GGA-PBEsol predicts that ordered Hf0.5Zr0.5Mn2 in P6_3mc has a cell volume per atom of 13.6 Å^3/atom.
optB88-vdW gives ordered MgGe0.5Sn0.25Si0.25N2 in P1 (remark: doubtful: it includes the strain energy of another functional's geometry) an E_mix (ref. Mg2GeSiN4 and Mg2GeSnN4, both Pc) of 0.191 meV per atom.
HSE gives InGaO3 in R32 a calculated band gap of 3.29 eV. When InGaO3 (β-Ga2O3 type, C2/m) is measured, the band gap is 3.3 eV (approximate).
SevenNet-0 (machine-learned potential) predicts that ordered Hf0.5Ti0.5O2 in I-4m2 has an enthalpy of formation of -3.31 eV atom⁻¹. In experiments on HfTiO4 (orthorhombic alpha-PbO2 type, disordered, Pbcn), the formation enthalpy is -2034 kJ/mol (powder, 298 K, oxide-melt solution calorimetry with tabulated oxide enthalpies).
GGA-PBEsol predicts that Cs6Cl5Br in Cmmm has a calculated widest gap in the density of states around EF of 4.831 eV and a calculated energy of the lowest unoccupied state relative to the highest occupied state of 4.831 eV.
r²SCAN gives a neutral silicon vacancy (V_Si) (4-fold site) in SiC (silicon carbide) in C2/m (48-atom cell, Si-rich) a ΔEf of 2.42 eV.
GGA-PBEsol predicts that Sn3Ge3SeS2Te3 in Cm has a VRH shear modulus G of 28.45 GPa, an E_VRH of 70.04 GPa, a maximum zone-centre phonon frequency ω_max of the modelled cell of 190.5 1/cm, an E_mix (ref. SnGeSeTe and SnGeSTe, both R3m) of 1.639 meV per atom, a ν_VRH of 0.231 and a longitudinal wave velocity of the polycrystalline aggregate of 3.695 km s⁻¹.
GGA-PBEsol predicts that a (10-10) slab of Mg10CdPb in P-62m (14.3 Å film) has a specific surface energy of 0.77 J m-2.
optB88-vdW predicts that a sheet of HfTeS2 in P21/m (1 layer) has a work function of 4.75 eV.
GGA-PBEsol predicts that Si substituting for Al in AlPO4 in I-4 (under -1.5% of biaxial strain in the (001) plane, 12.5% Si) has a unit-cell edge length a of 4.961 angstrom, a c lattice constant of 7.429 angstrom, an average bond length at the dopant site (4 nearest neighbors) of 1.640 angstrom and a volumetric strain based on volume per atom of -0.377 %.
GGA-PBE predicts that Ga3Al4As7 in Cm has a unit-cell edge length a of 7.042 angstrom, a cell parameter along the b axis of 4.065 angstrom and a c lattice constant of 23.34 angstrom.
DFT-LDA gives a two-dimensional crystal of PbBr2 (lead(II) bromide) in Pnma (1 layer) (remark: doubtful) a direction-averaged hole mass mh (harmonic mean) of 2.044 m₀.
GGA-PBE predicts that the (010) surface of AlBNP in Cm (6.1 Å film) has an electron affinity of 3.71 eV.
GGA-PBEsol gives Cs4Sn3PbCl12 in Im-3m a cell volume per atom of 34.0 Å^3/atom.
PET-OMAD-S (machine-learned potential) gives a (110) slab of cubic sodium bismuthide (10.8 Å film) a specific surface energy of 0.33 J m-2.
SevenNet-l3i5 (machine-learned potential) predicts that ordered Zn3Mo0.5W0.5N4 in Pm has an enthalpy of formation of -0.26 eV atom⁻¹.
GGA-PBE predicts that a zinc-on-cobalt substitution (Zn_Co) in AgCoO2 (silver cobalt oxide) in P6_3/mmc (25% Zn) has a unit-cell edge length a of 2.935 angstrom, a c lattice constant of 24.75 angstrom, an average bond length at the dopant site (6 nearest neighbors) of 2.038 angstrom and a volumetric strain based on volume per atom of 2.724 %.
GGA-PBE gives a (010) slab of Ba2LaTaO6 in C2/m (6.1 Å film) an IP of 4.17 eV.
DFT-LDA predicts that a (110) slab of zinc-blende ZnS (7.6 Å film) has an IP of 6.31 eV. As measured, it has an ionisation energy of 7.5 eV ((110) face, photoemission).
r2SCAN+rVV10 gives a neutral tellurium vacancy (V_Te) (site 5 of 6) in a sheet of Bi3SbTe6 (20-atom cell) (remark: doubtful) an electron affinity of 4.32 eV.
rev-vdW-DF2 gives a neutral sulfur vacancy (V_S) (site 3 of 6) in TaWMoS6 in Cm (27-atom cell) a mean outward NN displacement Δr around the defect of -0.012 angstrom and a largest displacement magnitude among host-lattice atoms of 0.074 angstrom.
r2SCAN+rVV10 predicts that PdAu in R-3m (remark: doubtful) has an electronic density of states near the Fermi level (within about 0.4 eV) of 0.583 states/eV per atom.
PET-MAD-S 1.6 (machine-learned potential) predicts that B31 rhodium germanide has a cell volume per atom of 15.3 Å^3/atom. Experimentally, it has a volume of 15.01 Å³/atom (diffraction).
GGA-PBEsol predicts that a sulfur-on-carbon substitution (S_C) in HfC (hafnium monocarbide) in I4/mmm (under +0.5% of biaxial strain in the (001) plane, 1 in 16) (remark: doubtful) has an energy of substitution of -0.92 eV.
AM05 predicts that a (100) slab of In2GaSb3 in Imm2 (4.5 Å film) (remark: doubtful: it includes the strain energy of another functional's geometry) has a specific surface energy of 0.36 J m-2.
rSCAN gives a (001) slab of MgO (magnesia) (10.5 Å film) (remark: doubtful: it includes the strain energy of another functional's geometry) a specific surface energy of 1.11 J m-2. Experiment gives the (001) surface of MgO (Fm-3m) a surface energy of 1.2 J/m² ((001) face, extrapolated to 0 K, cleavage or contact angle).
r²SCAN gives a (11-20) slab of SrZn2Sb2 in P-3m1 (6.7 Å film) (remark: doubtful: it includes the strain energy of another functional's geometry) a specific surface energy of 0.51 J m-2.
PBE+D3(BJ) predicts that Sb8Se5STe6 in P1 has an E_mix (ref. Sb4S3Te3 and Sb4Se3Te3, both P1) of 0.388 meV per atom.
r²SCAN predicts that a bromine-on-tellurium substitution (Br_Te) (site 2 of 5) in SnGeSb2Te5 in Cm (1 in 20) has an energy of substitution of -0.84 eV.
MACE-MPA-0+D3(BJ) (machine-learned potential) gives a (11-20) slab of ordered Mg0.25Zn0.75O in P3m1 (6.5 Å film) a specific surface energy of 1.35 J m-2.
GGA-PBEsol predicts that CuFe2O4 (copper(II) ferrite) in Fd-3m has a calculated band gap of 0.00 eV.
GGA-PBEsol predicts that ordered Mg0.5Zn0.5S in Cm has a theoretical density of 3.061 g/cm^3, an average distance from each atom to its closest neighbor of 2.352 angstrom, a unit-cell edge length a of 6.760 angstrom, a cell parameter along the b axis of 11.71 angstrom, a c lattice constant of 6.324 angstrom and a cell angle beta (conventional cell) of 90.00 °.